We ran RPBE on In₂GeSiO₇ in Cm (remark: doubtful: it includes the strain energy of another functional's geometry) and found that its ΔE_f is -1.7 eV atom⁻¹.
We ran PET-OMat-S (machine-learned potential) on Nb4V2C3N3 in P3m1 (+1% biaxial strain in the (11-20) plane) and found that its strain energy E_s is 2.700 meV per atom and its mean in-plane stress σ_∥ (positive = tensile) is 4.011 GPa.
When MoSSe in P-6m2 ([11-20]–[1-100] shear strain: +2.25%) is calculated with SevenNet-0+D3(BJ) (machine-learned potential), the lowest optical phonon frequency at Γ (imaginary shown as negative) is 19.56 cm-1.
We ran PET-OMat-S (machine-learned potential) on Ag₂Mn₂AsSb in P4mm and found that its ΔE_f is 0.1 eV atom⁻¹.
We ran LAK on HfNb₃O₈ in Pmmm (remark: doubtful: it includes the strain energy of another functional's geometry) and found that its ΔE_f is -3.0 eV atom⁻¹.
We ran PBEsol on CoRu in R-3m (remark: not the ground state; doubtful) and found that its spin polarization near E_F is 2.74 % and its maximum atom-resolved spin moment is 0.617 μB.
We ran PBE on bcc vanadium metal and found that its density of states within about 0.2 eV of the Fermi energy is 1.788 states/eV per atom and its average electron speed at the Fermi level is 3.914 10⁵ m/s.
When fluorite-type cobalt disilicide (+2.4% strain along [111], no Poisson relaxation) is calculated with PBEsol, the density of states within about 0.2 eV of the Fermi energy is 0.348 states/eV per atom, the average electron speed at the Fermi level is 7.389 10⁵ m/s, the strain energy E_s is 7.117 meV per atom and the stress along the uniaxial loading direction (positive for tension) is 7.338 GPa.
We ran PBE on MnCoNi6 in P4/mmm and found that its net spin moment is 1.1 Bohr magnetons per atom.
We ran PBE on Cr₃O in P-31c (+2.4% uniaxial deformation along [0001]) and found that its density of states within about 0.4 eV of the Fermi energy is 1.157 states/eV per atom.
When ZrTi3O8 in C222 (+3% uniaxial strain along [001]) is calculated with rigid-ion Morse (force field), the strain energy E_s is 7.272 meV per atom and the stress along the uniaxial loading direction (positive for tension) is 6.418 GPa.
When beta-Ge3N4 in P63/m (-1.5% biaxial strain in the (0001) plane) is calculated with r2SCAN (remark: doubtful: it includes the strain energy of another functional's geometry), the strain energy E_s is 13.61 meV per atom.
We ran HSE06@PBE on a sheet of SnS2 (+0.75% biaxial strain in its plane) and found that its ionization potential is 7.4 eV.
We ran PBE on ordered CsCl₀.₅Br₀.₅ in C2/m (+1.6% (001) biaxial strain) (remark: doubtful) and found that its hole effective mass (harmonic mean over directions) is 2.598 m_0.
When PbSn₄S₅ in I4/mmm is calculated with PET-OMAD-S (machine-learned potential), the lowest optical phonon frequency at Γ (imaginary shown as negative) is 12.43 cm-1.
When TaMoN₂ in P-6m2 (at a pressure of 6 GPa) is calculated with LDA, the density of states within about 0.2 eV of the Fermi energy is 0.446 states/eV per atom and the average electron speed at the Fermi level is 4.901 10⁵ m/s.
When PbSiGe₂ in P-4m2 is calculated with PBEsol (remark: doubtful: it includes the strain energy of another functional's geometry), the ΔE_f is 0.2 eV atom⁻¹.
We ran PBEsol on CaCu₅ in F-43m (remark: doubtful: the k-mesh, or the interpolation on it, may be too coarse) and found that its total DOS at the Fermi energy is 0.572 states/eV per atom.
We ran LDA on NaI in P63/mmc (remark: doubtful: it includes the strain energy of another functional's geometry) and found that its ΔE relative to the B1 phase is 68.41 meV per atom.
We ran r2SCAN on cuprite red copper oxide and found that its volume per atom is 13 A^3/atom. As measured, it has a volume of 12.96 Å³/atom (diffraction).
We ran HSE06 on BiSbTe₃ in R3m and found that its calculated minimum direct band gap is 0.332 eV.
When MnCoPtNi in Pmmm (+4.5% (001) biaxial strain) is calculated with PET-OMat-S (machine-learned potential), the strain energy E_s is 30.70 meV per atom and the mean in-plane stress σ_∥ (positive = tensile) is 7.629 GPa.
We ran Stillinger-Weber (force field) on CdHg₃STe₃ in Pmm2 (+0.75% uniaxial deformation along [100]) and found that its lowest optical phonon frequency at Γ (imaginary shown as negative) is 42.23 cm-1.
We ran PBE on ordered Sn₀.₅Ge₀.₅Se in R-3m (-3% (11-20) biaxial strain) and found that its a is 4.063 Å, its lattice parameter c is 19.73 Å, its crystal density is 6.022 g/cc, its mean NN distance is 2.807 Å, its min. Ge–1NN distance is 2.772 Å and its distance from germanium to the furthest atom in its first coordination sphere is 2.850 Å.